At the HISS level, a neutral N self-interstitial (Nᵢ) in monoclinic yttrium scandium zirconium nitride Y₂ScZr₃N₆ in C2/m (periodic cell with 36 atoms) shows a mean density of states in a window of roughly ±0.4 eV centred on E_F of 0.200 states/eV per atom.
At the hybrid DFT (HSE06) level, the (001) surface of LaIrGe2 in Cmcm (8.7 Å film) (remark: doubtful: it includes the strain energy of another functional's geometry) shows a surface energy of 1.17 J m⁻².
According to LDA+U, the (110) face of cubic yttrium iron fluoride YFeF₆ in Fm-3m (thickness t = 8.7 Å) has a total magnetic moment per atom of 0.61 Bohr magnetons per atom.
According to hybrid DFT (HSE06), a neutral I monovacancy (VI) (next to 3 Sr) in a sheet of strontium calcium iodide Sr₂CaI₆ (relative to the pure elements, supercell of 45 atoms) has a ΔE_f of 3.71 eV.
According to PET-OMat-S (machine-learned potential), Co substituting for Ni in MoPtNi4 in F-43m (1 in 16) has a substitution energy E_sub of 0.19 eV.
According to PBEsol+DMFT, the (001) face of monoclinic iron carbide Fe₅C₂ in C2/c (thickness t = 9.7 Å) has a long-time d-shell moment in the paramagnet (maximum over sites) of 2.307 μB and a maximum equal-time d-shell moment of 2.638 μB.
At the DFT-PBEsol level, neutral Sr on the In site (SrIn) in tetragonal SrInBi₂ intermetallic in P4/mmm (periodic cell with 32 atoms) shows a mean density of states in a window of roughly ±0.4 eV centred on E_F of 0.452 states/eV per atom.
At the optB88-vdW level, CsCl-type CoGa shows a mean density of states in a window of roughly ±0.4 eV centred on E_F of 0.626 states/eV per atom.
At the hybrid DFT (HSE06) level, the (100) surface of YBiV2O8 in I-4m2 (7.2 Å film) shows a theoretical minimum direct energy gap of 4.861 eV. In the lab, bulk Bi0.5Y0.5VO4 (alloy, I41/amd) shows a band gap of 2.7 eV (diffuse reflectance onset).
According to hybrid DFT (HSE06), orthorhombic cadmium mercury selenide CdHg₂Se₃ in Cmc2₁ has an E_form of -0.45 eV/atom.
At the OFR2 level, Hf incorporated on the Na sublattice (HfNa) (next to 8 Na) in cubic ordered Na₀.₆₂₅Li₀.₃₇₅ in Im-3m (1 in every 20 substituted) (remark: doubtful: the cell isn't fully relaxed) shows a mean density of states in a window of roughly ±0.4 eV centred on E_F of 0.563 states/eV per atom.
According to hybrid DFT (HSE06), the (11-20) face of hexagonal Ag₃Al intermetallic in P-6m2 (thickness t = 7.2 Å) has a theoretical band-gap energy of 0.00 eV.
According to hybrid DFT (HSE06), a (110) film of Fe₄CoAl intermetallic (~8 Å thick, outermost Al replaced by Sn) has a largest local spin magnetic moment μ_spin of 3.179 μB.
At the DFT-PBEsol level, neutral Nb on the Mo site (NbMo) in rhombohedral Nb₃Mo₃AgAl intermetallic in R3 (periodic cell with 32 atoms) shows a mean density of states in a window of roughly ±0.4 eV centred on E_F of 1.074 states/eV per atom.
At the hybrid DFT (HSE06) level, the (110) face of monoclinic Rb₃BAs₂ in C2/c (thickness t = 19.5 Å) shows a theoretical minimum direct energy gap of 1.823 eV.
At the hybrid DFT (HSE06) level, tetragonal Mo₁₀B₄AsP in I422 shows an average volume per atom of 12.4 Å³/atom.
According to DFT (r2SCAN), Te incorporated on the Cl sublattice (TeCl) (site 2 of 2) in tetragonal Fr₂AsCl₅ in I4mm (1 in every 20 substituted) has a net spin magnetization integrated over the cell of 1 μB and a largest local spin magnetic moment μ_spin of 0.505 μB.
According to PBEsol+DMFT, the (111) face of cubic nickel zinc carbide Ni₆Zn₂C in Fm-3m (thickness t = 16.6 Å) has a long-time d-shell moment in the paramagnet (maximum over sites) of 0.084 μB, a maximum equal-time d-shell moment of 1.007 μB and a quasiparticle mass enhancement of 1.335.
At the TM level, a neutral Np self-interstitial (Npᵢ) in tetragonal NpAs₂ (neptunium diarsenide) in P4/nmm (24-atom supercell, Np-rich conditions) (remark: doubtful: it includes the strain energy of another functional's geometry) shows a ΔE_f of 2.88 eV.
At the DFT (LDA) level, tetragonal ordered BaHf₀.₅Zr₀.₂₅Ti₀.₂₅S₃ in I4mm (remark: doubtful: the cell and its end members may not have kept one structure) shows an energy of mixing ΔE_mix (reference states: Ba₂HfTiS₆ and Ba₂HfZrS₆, both in space group P4mm) of 4.257 meV/atom.
According to DFT (LDA), the (010) face of orthorhombic ordered AgCl₀.₅Br₀.₅ in Fmm2 (thickness t = 11.8 Å) has a theoretical band-gap energy of 1.51 eV.
According to DFT (LDA), a neutral In vacancy (site 2 of 2) in In2Al2P3As in P3m1 (32-atom cell) has a largest local spin magnetic moment μ_spin of 0.233 μB.
At the vdW-DF-cx level, As incorporated on the P sublattice (AsP) (site 3 of 3) in tetragonal lanthanum palladium silver phosphide La₂Pd₃AgP₄ in P-4m2 (25% As-doped) shows a mean density of states in a window of roughly ±0.4 eV centred on E_F of 0.351 states/eV per atom.
At the r²SCANh level, Ge incorporated on the C sublattice (GeC) (site 3 of 3) in monoclinic KHgC₃N₃S₃ in P2₁/m (1 in every 12 substituted) shows a theoretical largest spacing between adjacent energy levels near the Fermi level of 2.312 eV and a theoretical occupied-unoccupied gap of 2.312 eV.